First-principles data

HfN (P-62m) by LDA -> average volume per atom 12.2 Å³/atom [measured: HfN (Fm-3m): volume = 11.53 Å³/atom (diffraction)]
BaPbO3 (R3m) by HISS (remark: doubtful) -> calculated band gap 0.29 eV
As4 Ga1 N1 Sb4 (I4̄, No. 82) by PBEsol (remark: without LO-TO splitting) -> ω_max(Γ) 373 1/cm
double perovskite strontium aluminum tantalate (Fm3̄m, No. 225), at 2.5 GPa by PBEsol -> calculated band gap 3.60 eV
Nb1 Ni4 V3 (I4mm, No. 107) by PET-OMat-S (machine-learned potential) -> aggregate shear-wave velocity VS 2.655 km/s, Debye temperature ΘD from the average sound velocity 381.5 K
Ag2 Al3 Cu1 W2 (P4mm, No. 99) by PET-MAD-S 1.6 (machine-learned potential) -> Voigt–Reuss–Hill shear modulus 56.88 GPa, VRH Young's modulus 152.8 GPa, stiffness matrix element C11 228.0 GPa, stiffness matrix element C12 162.5 GPa, stiffness matrix element C13 111.7 GPa, stiffness matrix element C33 239.2 GPa
C2 Sn2 Ta3 Ti1 (P3m1, No. 156) by PET-OMAD-S (machine-learned potential) -> stiffness matrix element C44 93.19 GPa, ν_VRH 0.303, polycrystalline longitudinal elastic wave velocity vl 4.724 km/s, aggregate shear-wave velocity VS 2.510 km/s, Debye temperature ΘD from the average sound velocity 337.6 K
O5 Ra3 S1 Sr3 (Cm, No. 8) by r2SCAN -> CBM effective mass 0.65 m_0
barium cuprate (BaCuO₂) (Cmcm, No. 63) by LDA (remark: doubtful: the run may have ended in a false, metastable or unconverged electronic or spin state) -> net spin moment 0.00 μB/atom
ordered Sn₀.₅Ge₁.₅C₃ (I4̄m2, No. 119) by GFN1-xTB (tight binding) -> Voigt–Reuss–Hill shear modulus 115.3 GPa, VRH Young's modulus 288.6 GPa, stiffness matrix element C11 369.5 GPa, stiffness matrix element C12 67.29 GPa, stiffness matrix element C13 133.6 GPa
hexagonal diplatinum silicide by MACE-MPA-0 (machine-learned potential) -> average volume per atom 14.8 Å³/atom [measured: Pt2Si (I4/mmm): volume = 15.49 Å³/atom (diffraction)]
ordered K₀.₅Li₀.₅BO₂ (I4̄, No. 82) by SOGGA -> average volume per atom 9.0 Å³/atom
Ra1 S2 Sr1 (R3̄m, No. 166) by SCAN+rVV10 -> calculated band gap 2.67 eV
In4 Lu1 Sc3 (I4/mmm, No. 139) by PET-MAD-S 1.6 (machine-learned potential) -> average volume per atom 22.9 Å³/atom
rhombohedral perovskite lanthanum gallium oxide, -3% uniaxial strain along [0001], other dimensions held by DD-RSH-CAM -> calculated smallest direct gap 6.866 eV [measured: unstrained LaGaO3 (Pnma): band gap = 4.4 eV]
Hf1 Pd5 Zn1 (P4/mmm, No. 123) by TPSS -> formation energy -0.57 eV per atom